compound, space group, system, functional, volume per atom [Å^3/atom], experiment
Pb3SnSe3Te, R3m, -, GFN1-xTB (tight binding), 25.9, -
ordered Sr0.75Ca0.25F2, I4/mmm, -, DFT (LDA), 14.6, -
Cu4Sn, I4/m, -, DFT-r2SCAN, 13.5, -
InGaSb, P63/mmc, -, SevenNet-l3i5 (machine-learned potential), 26.0, -
LaPdGe, P63/mmc, -, DFT-PBEsol, 22.3, -
MgYCu2Si2, P-3m1, -, PET-OMat-S (machine-learned potential), 16.6, -
Te2Se, R3m, +1.2% biaxial strain in the (0001) plane, PET-OMAD-S+D3(BJ) (machine-learned potential), 27.3, -
NiAs-type SnCu, P63/mmc, -, optB88-vdW, 19.6, volume 19.33 Å³/atom (diffraction)
PdIn2, I4/mcm, -, DFT (LDA), 19.5, -
BaZnGe, P63/mmc, +1.6% biaxial strain in the (0001) plane, DFT-r2SCAN, 28.2, unstrained BaZnGe (P63/mmc): volume 27.68 Å³/atom (diffraction)
cubic Laves phase TiCr2, -, -0.5% uniaxial strain along [111], DFT-PBEsol, 13.0, unstrained TiCr2 (P63/mmc): volume 14.05 Å³/atom (diffraction)
Al2PSb, P3m1, +1% biaxial strain in the (0001) plane, DFT-r2SCAN, 25.1, -
ZrS, P4/nmm, +1% biaxial strain in the (001) plane, DFT-r2SCAN, 18.2, unstrained ZrS (P4/nmm): volume 19.88 Å³/atom (diffraction)
Ti4C5, I4/m, -, TM, 11.1, -
YAl2, P6/mmm, -2% biaxial strain in the (0001) plane, DFT-r2SCAN, 20.6, -
YAlO3, R-3c, -1.2% biaxial strain in the (0001) plane, DFT-PBEsol, 9.9, unstrained YAlO3 (P63/mmc): volume 12.34 Å³/atom (diffraction)